| Formula | Space group | System | Theory | Result | experiment |
|---|---|---|---|---|---|
| rhombohedral Cu6As2P3Br3 | R3, no. 146 | Pb atom occupying an As lattice site (site 1 of 2), on 1 of 4 sublattice sites | DFT (PBE) | cell parameter a 11.70 Å; unit-cell parameter c 7.991 Å; mean distance between the dopant and its 4 nearest neighbours 2.972 Å; lattice volume change on a per-atom basis 3.050 % | - |
| trigonal ZrSSe | P3m1, no. 156 | - | HSE06@PBE | computed largest gap near EF 1.504 eV; computed ε(lowest unoccupied) − ε(highest occupied) 1.504 eV | ZrSSe (alloy, P-3m1): band gap = 1.32 eV (optical absorption) |